DFT results

Ba₂Si₃O₆(TeO₃)₂ (P2₁3, No. 198); r2SCAN, from the elastic constants; longitudinal elastic wave velocity of the polycrystalline aggregate: 5.41 km/s; shear-wave speed in the polycrystal: 3.11 km/s; Debye temperature (T_D) derived from the elastic tensor: 421 K
ScSbSe₃ (Pnma, No. 62), carriers: electrons; HSE06 with spin-orbit coupling where it matters, over all directions; electron band mass: 0.46 m0
KLiLaTaO₅ (P4/nmm, No. 129); hybrid DFT (HSE06); calculated band gap: 4.93 eV
lead titanate (Cmcm, No. 63); hybrid DFT (HSE06); electronic dielectric constant: 6.33; lowest Γ-point optical vibrational wavenumber: -93 cm-1; highest Γ-point phonon frequency including LO–TO splitting: 831 cm-1; vs experiment: PbTiO3 (P4mm): electronic permittivity 6.25
ferric titanate (Pbcn, No. 60); r2SCAN+U; volume: 10.6 A^3/atom; vs experiment: Fe2TiO5 (C2/c): volume 10.43 Å³/atom (diffraction)
RbTiO(NO3)3 (P21); r2SCAN+rVV10; crystallographic density D_x: 2.60 g/cm3; E_hull (compound itself excluded from the hull): 12 meV atom⁻¹; cohesion energy: 4.40 eV atom⁻¹
Li₅SrMgBi₂Sb (R3m, No. 160), temperature: 600, bands: hse06, carriers: electrons, doping: 19; AMSET without the carriers' screening of phonons (r2SCAN's bands fitted to HSE06's, with spin-orbit coupling); electron mobility at 600 K (AMSET): 25 cm²/Vs; μ_e (AMSET, 600 K, second-best axis): 36 cm²/Vs; POP share of the total electron scattering rate at 600 K (pure crystal): 91 %; Fröhlich scattering rate for electrons in the pristine material at 600 K: 139.9 per ps; electron drift mobility μ computed using AMSET at a carrier density of 10¹⁹ cm⁻³ and 600 K: 24 cm²/Vs; n-type electrical conductivity from AMSET at a carrier density of 10¹⁹ cm⁻³ and T = 600 K: 38 S/cm
rutile titanium dioxide (P4₂/mnm, No. 136); r2SCAN with the gap of HSE06, with independent particles; extinction coefficient k of the film at 532 nm: 0.00; thin-film refractive index (n) at λ = 532 nm: 2.58
Cu₂MgIn₂S₅ (100) surface (Cm, No. 8); DFT (r2SCAN) (remark: may be polar); surface energy γ: 0.67 J/m^2
Na₂Pt₃Sb₂O₁₂ (P1̄, No. 2); r2SCAN+rVV10; magnetic moment: 0.00 μB/atom
Ga2Se5 (I4/m); HSE06+D3; volume: 22.9 A^3/atom
La₃MgO (Pm3̄m, No. 221); r2SCAN+rVV10; hyperbolic bandwidth: 0.00 eV; C*: 6; lightness index L*: 86; a* value: -2; yellowness (b*): 5; minimum plasma energy over polarizations: 4.47 eV
Nb₅GeSb₂ (321) surface (I4/mcm, No. 140); r2SCAN+rVV10; surface energy γ: 1.80 J/m^2
NiB4O7 (Cmcm), temperature: 300; Boltzmann equation in PET-OMat, on a structure that the potential relaxed and DFT didn't; average lattice thermal conductivity at 300 K from the Boltzmann transport equation with a machine-learned potential: 26.35 W m⁻¹ K⁻¹; lattice thermal conductivity along the most conductive direction at 300 K from the Boltzmann transport equation with a machine-learned potential: 27.30 W m⁻¹ K⁻¹; lattice contribution to the thermal conductivity at 300 K, minimized over direction (Boltzmann equation, ML interatomic potential): 25.56 W m⁻¹ K⁻¹; MLIP-based Boltzmann-transport lattice thermal conductivity anisotropy (highest/lowest direction) at 300 K: 1.07; Tr(κ_L)/3 of the isotope-pure crystal at 300 K from the phonon Boltzmann equation with an ML interatomic potential: 27.17 W m⁻¹ K⁻¹; MLIP-predicted mean relative line width of the phonon modes at 300 K from the Peierls-Boltzmann equation: 0.72 %
K6Mg3As4S12 (I-43d), (310) surface; DFT (r2SCAN) (remark: perhaps lowered by a distortion); surface energy γ: 0.45 J/m^2
Mg₂SiTe₄ (I4̄, No. 82); DFT (r2SCAN); calculated band gap: 1.81 eV
NaCdSb (001) surface (Pbca, No. 61); DFT (r2SCAN); surface energy γ: 0.35 J/m^2
Mg₃B₅C (P6̄m2, No. 187); DFT (r2SCAN); crystallographic density D_x: 2.81 g/cm3; cohesion energy: 4.97 eV atom⁻¹; Fermi-level density of states: 0.164 per eV per atom
Cs8Sb (I4/m); r2SCAN, for the best-conducting or the mean polarisation; energy of the lowest-lying plasmon mode for the most conducting or the mean polarization: 2.05 eV
O3-NaScO₂, temperature: 300; hybrid DFT (HSE06); component of the lattice thermal conductivity tensor along c at 300 K (DFT-HSE06, BTE): 6.58 W m⁻¹ K⁻¹
Sc6N5 (C2/m), (10-1) surface; DFT (r2SCAN); surface energy γ: 1.37 J/m^2
Ba₂Fe₂SiO₇ (Cmm2, No. 35), element: O; DFT (r2SCAN); average O 1s screening shift: 1.62 eV
Bi₄Sc₂In₆Ga₄O₂₁ (Cm, No. 8); r2SCAN, for the best-conducting or the mean polarisation; ħω at interband Im ε = 1 (best-conducting or mean polarization): 2.04 eV; energy of the lowest-lying plasmon mode for the most conducting or the mean polarization: 1.87 eV
La₂PdThO₆ (P4/mmm, No. 123); DFT (r2SCAN); crystallographic density D_x: 7.99 g/cm3; E_hull (compound itself excluded from the hull): 35 meV atom⁻¹; cohesion energy: 6.72 eV atom⁻¹